Computed values

formula; space group; case; expt.; functional; volume per atom [Å3/atom]
Ge3Se4; R-3m; non-spin-polarized; -; r2SCAN+rVV10; 22
Mn4CN; I-4m2; -; -; r2SCAN+rVV10; 11
NiCo5; P-62m; -; -; DFT-r2SCAN; 11
GeRuSiO6; P1; -; -; DFT-r2SCAN; 11
FeO3; I222; -; -; r2SCAN+U; 13
V9InSn2; Cmcm; -; -; DFT-r2SCAN; 16
GaInSrO4; Pmn21; -; -; DFT-r2SCAN; 12
CaPtGa2O5; P21/m; -; -; DFT-r2SCAN; 12
Mn4Ir3Al; I-4m2; -; -; DFT-r2SCAN; 14
Hf5Fe2Cu; P63/mmc; -; -; DFT-r2SCAN; 18
IrLuO4; P21/c; -; -; DFT-HSE06; 12
V3Mg2S5; C2/c; -; -; DFT-r2SCAN; 17
CdHg2SeS2; Cmc21; -; -; r2SCAN+rVV10; 26
Y2GeTe4; P1; -; -; r2SCAN+rVV10; 32
Zn3Hg2O5; Cmc21; -; -; r2SCAN+rVV10; 14
Sn2YS3Cl; R3m; -; -; r2SCAN+rVV10; 27
Na2AgCr2O8; P-1; -; -; DFT-HSE06; 15
Ni2Sr2KO6; P1; -; -; r2SCAN+U; 13
ZrYLiON2; R3m; -; -; r2SCAN+rVV10; 13
BiSbSe4; P1; -; -; r2SCAN+rVV10; 28
B2O3; P21/m; -; B2O3 (P3121): volume 9.05 Å³/atom (diffraction); DFT-r2SCAN; 7
Rh3BiS6; R-3; -; -; r2SCAN+rVV10; 21
Zn2FeScO5; Pmc21; -; -; r2SCAN+U; 12
AlCoAg2F7; C2/c; -; -; r2SCAN+U; 13
Al2TeS5; C2/m; -; -; r2SCAN+rVV10; 22
Sn4Al2Ru; C2; -; -; DFT-r2SCAN; 26
In2Ir3NiCo; Pm; -; -; DFT-r2SCAN; 16
FeMoSi; Pnma; -; -; DFT-r2SCAN; 13
AlSi3; Imma; -; -; DFT-r2SCAN; 19
MnCoBi2O6; R3; -; -; r2SCAN+U; 12
AgLiGeO2; Cm; -; -; DFT-r2SCAN; 11
AlCdSiAs3; C2221; -; -; DFT-HSE06; 24